Computed values

1. K2Cd2STeSe (space group Cm), +1.5% biaxial strain in the (001) plane, other dimensions held: vdW-DF2 computed minimum vertical band gap 1.225 eV
2. ε-Bi2O3 (space group Pccn): HSE12 computed minimum vertical band gap 3.588 eV [measured: Bi2O3 (β, tetragonal, P-421c): band gap 2.58 eV]
3. F6Rb3Sb (space group R3), biaxially strained by -2% in the (0001) plane: hybrid DFT (HSE06) computed minimum vertical band gap 5.614 eV, ΔE vs. the undeformed cell 3.372 meV/atom, avg. in-plane stress (+ = tension) -1.146 GPa
4. O5Sn2Zn (space group C2/c): GW (G0W0@r2SCAN) computed minimum vertical band gap 3.059 eV
5. Bi2OS2 (space group P4/nmm), -2.25% biaxial strain in the (001) plane: HSE06+D3 computed minimum vertical band gap 1.340 eV, ΔE vs. the undeformed cell 14.55 meV/atom, avg. in-plane stress (+ = tension) -4.722 GPa [measured: Bi2OS2 (P4/nmm): optical gap 0.99 eV (from a Tauc plot that assumes a direct transition, at an unstated temperature, by diffuse reflectance, on a powder)]
6. BaLi2SSe2SiTe (space group Cm): HSEsol computed minimum vertical band gap 2.414 eV
7. As3SbTe6 (space group P21/m), biaxially strained by +2.4% in the (001) plane: r2SCAN0 computed minimum vertical band gap 1.574 eV
8. C4H8N10O8 (space group P-1), -1.5% biaxial strain in the (001) plane: HSE06+D3(BJ) computed minimum vertical band gap 3.788 eV
9. SbIn3Se6 (space group P21/m): HSEsol computed minimum vertical band gap 1.625 eV
10. LaYO3 (space group R-3), -1.5% biaxial strain in the (11-20) plane: hybrid DFT (HSE06) computed minimum vertical band gap 5.920 eV, ΔE vs. the undeformed cell 4.128 meV/atom, avg. in-plane stress (+ = tension) -2.818 GPa
11. CuS2Y (space group Pnma): optB86b-vdW computed minimum vertical band gap 1.804 eV
12. ClCs2F5NaSb (space group I4mm), in the unit cell of Cs2NaFeClF5: hybrid DFT (HSE06) computed minimum vertical band gap 5.339 eV
13. CdI3 (space group C2): mBEEF computed minimum vertical band gap 2.408 eV
14. Bi2S3 (space group P21/c): PBE0 computed minimum vertical band gap 1.825 eV [measured: Bi2S3 (Pnma): smallest direct gap 1.7 eV (electrodeposited film)]
15. kyanite (Al2O5Si): HSEsol computed minimum vertical band gap 7.726 eV [measured: band gap 9.4 eV (kyanite, 300 K, normal-incidence specular reflectance)]
16. AlPSeZn (space group R3m): DFT (PBEsol) computed minimum vertical band gap 1.983 eV
17. C8H20AuF6N4P (space group C2/m), at 1 GPa: HSE06+D3 (remark: doubtful: the k-points may have missed a band edge, or a crossing of bands) computed minimum vertical band gap 4.834 eV
18. MgPb2S4Zn (space group Pm): hybrid DFT (HSE06) computed minimum vertical band gap 2.966 eV, harmonic mean of the directional hole effective masses 0.878 m₀
19. Al2AsB3P4 (space group R3m), biaxially strained by -2% in the (0001) plane: SCAN computed minimum vertical band gap 1.832 eV
20. Pb2YNbO6 (space group C2/m), on the lattice of Pb2LaNbO6: hybrid DFT (HSE06) computed minimum vertical band gap 3.775 eV, median energy of optical transitions 7.577 eV
21. BaBi2In2O7 (space group R32): ωB97X computed minimum vertical band gap 8.999 eV
22. C12H16NiO2S8 (space group P-1), at 2 GPa: evGW0@r2SCAN computed minimum vertical band gap 1.738 eV
23. GaInS3 (space group Cmc21), (010) biaxial strain, ε∥ = +2.4%, ε⊥ = 0: HSE06+D3(BJ) computed minimum vertical band gap 2.579 eV [measured: unstrained GaInS3 (P61): band gap 2.73 eV (imaging spectroscopic ellipsometry)]
24. F2O3Pb2Ti (space group P4/nmm): PBEsol0 computed minimum vertical band gap 5.177 eV
25. Cs2O3Se (space group P321): HSEsol computed minimum vertical band gap 5.519 eV
26. cubic GeTe (space group Fm-3m), pressure: 2 GPa: r2SCAN+SOC (remark: doubtful: the gap is so narrow that the bands may be crossed or inverted) computed minimum vertical band gap 0.025 eV
27. MgZrRhIn (space group F-43m): hybrid DFT (HSE06) computed minimum vertical band gap 1.607 eV, harmonic mean of the directional hole effective masses 0.706 m₀
28. Ga8Se3Te5 (space group Pm), Pm ordering, 53% unlike pairs: PBEsol+D3(BJ) computed minimum vertical band gap 0.567 eV
29. AgCuO4Y2 (space group P-6m2): DFT (r2SCAN) computed minimum vertical band gap 2.718 eV
30. Cd4SeTe4Zn (space group I-4m2): r2SCANh computed minimum vertical band gap 1.676 eV
31. C16H12Se2 (space group P21): rVV10 computed minimum vertical band gap 2.303 eV
32. Al5C3N (space group P63mc): hybrid DFT (HSE06) computed minimum vertical band gap 2.484 eV